DFT results

Crystal; Space group; Functional; Result; experiment
CoB; Pnma; BLYP; "unit-cell parameter a 5.311 Å; unit cell dimension b 3.080 Å; lattice parameter c 3.934 Å"; a = 5.247, b = 3.045, c = 3.954 Å (Guinier powder XRD, on the paper's own axes)
Ag2PdO2; Immm; HSE06+D3; "unit-cell parameter a 2.972 Å; unit cell dimension b 4.504 Å; lattice parameter c 9.848 Å"; a = 3.008 Å (X-ray powder diffraction, on the paper's own axes)
EuZn₂P₂; P-3m1; RPBE; "unit-cell parameter a 4.134 Å; lattice parameter c 6.967 Å"; a = 4.085, c = 7.002 Å (trigonal anti-La2O3 (CaAl2Si2) type, single crystal, 213 K, single-crystal X-ray diffraction)
EuTiO₃; Pm-3m; PBE; unit-cell parameter a 3.926 Å; a = 3.897 Å (perovskite, cubic or pseudocubic cell)
antifluorite Na₂Se; -; r2SCAN; unit-cell parameter a 6.781 Å; a = 6.81 Å (fluorite, X-ray diffraction)
α-CdSO₄; Pmn2₁; PBE+D3; "unit-cell parameter a 6.576 Å; unit cell dimension b 4.755 Å; lattice parameter c 4.794 Å"; a = 6.558, b = 4.698, c = 4.719 Å (diffraction, on the paper's own axes)
YCu; Pm-3m; vdW-DF3-opt2; unit-cell parameter a 3.448 Å; a = 3.476 Å (CsCl type, 298 K)
HoAu₂; I4/mmm; PBEsol; "unit-cell parameter a 3.662 Å; lattice parameter c 8.888 Å"; a = 3.675 Å (C11 type)
ZnCr2O4; Fd-3m; LDA; unit-cell parameter a 8.163 Å; a = 8.352 Å (zincochromite, spinel type)
Bi₄GeTe₇; P-3m1; BEEF-vdW; "unit-cell parameter a 4.452 Å; lattice parameter c 25.153 Å"; a = 4.352 Å (hexagonal)
Th7Rh3; P63mc; HSEsol; "unit-cell parameter a 9.895 Å; lattice parameter c 6.235 Å"; a = 10.031, c = 6.287 Å (D102)
szomolnokite (FeSO4·H2O); C2/c; PBE; "unit-cell parameter a 6.963 Å; unit cell dimension b 7.864 Å; lattice parameter c 7.747 Å; unit-cell angle β 115.00 deg"; a = 7.04, b = 7.576, c = 7.745 Å (single crystal, 113 K, single-crystal XRD, on the paper's own axes)
rhombohedral B4C; R-3m; r2SCAN0; "unit-cell parameter a 5.614 Å; lattice parameter c 12.019 Å"; a = 5.6, c = 12.1 Å
TmNi₂B₂C; I4/mmm; revTPSS; "unit-cell parameter a 3.459 Å; lattice parameter c 10.418 Å"; a = 3.487, c = 10.586 Å (295 K, neutron diffraction)
Cs₂AgBiBr₆ double perovskite; -; revPBE; unit-cell parameter a 11.727 Å; a = 11.27 Å (cubic double perovskite, single crystal, single-crystal X-ray diffraction)
vysotskite (PdS); -; r2SCAN+D4; "unit-cell parameter a 6.508 Å; lattice parameter c 6.610 Å"; a = 6.441, c = 6.619 Å (295 K, powder X-ray diffraction)